First-principles data

formula, space group, system, method, calculated band gap [eV], lab value
ordered Ge₀.₂₅Si₀.₇₅O₂, C2, -, GW (G0W0@PBE), 8.08, -
ordered In₀.₅Ga₀.₅P, P3m1, +4.5% shear deformation between [112̄0] and [11̄00], HSE06@PBE, 1.24, In0.5Ga0.5P (phase not stated): band gap 1.83 eV (p-type layer in tandem cell)
W₂MoO₉, Cmmm, "under biaxial strain of +1% in the (001) plane, other dimensions fixed", PBEsol, 0.23, -
Sr₄BiSb, Fmm2, -, PBE+D3(BJ), 0.00, -
Ti2CSi, Pmc21, -, PBEsol, 0.00, -
zabuyelite (lithium carbonate), -, "under biaxial strain of -2.25% in the (100) plane, other dimensions fixed", PBEsol, 5.04, "unstrained Li2CO3 (C2/c): optical gap 7.5 eV (roughly, between 7.1 and 7.6 eV by the onset's assumed shape, at 295 K, by reflection electron energy loss spectroscopy)"
CaAl₂ZrO₆, P4/mmm, -, PBEsol, 1.78, -
LuCeSn₆, P4/mmm, -, PW91, 0.00, -
fcc lithium metal, -, "under biaxial strain of +3% in the (111) plane, other dimensions fixed", PBEsol, 0.00, "unstrained Li (phase not stated): band gap 0 eV (a metal, no gap)"
SnHfSi₂O₈, Imm2, -, HSE06@PBE, 4.84, -
ordered GaSb₀.₅As₀.₅, P4̄m2, -, HSE06@PBE, 0.90, "GaSb0.5As0.5 (alloy, F-43m): band gap 0.81 eV"
Pb₂SnTiO₆, P4mm, -, PBE+U, 2.07, -
Ca₆SnPbO₂, Fm3̄m, -, PBE0, 1.02, -
ZrWGe₄, P2, -, optB88-vdW, 0.00, -
AlInO₃, R3̄c, "under biaxial strain of +2% in the (0001) plane, other dimensions fixed", PBE+D4, 1.65, -
BST50, P4/mmm, at the lattice parameters of BaSrHf₂O₆, LDA, 1.52, "Ba0.5Sr0.5TiO3 (alloy, Pm-3m): optical gap 3.05 eV (film, spin-coated at 5500 rpm on Si(100), annealed 850 C, reflectance Tauc plot)"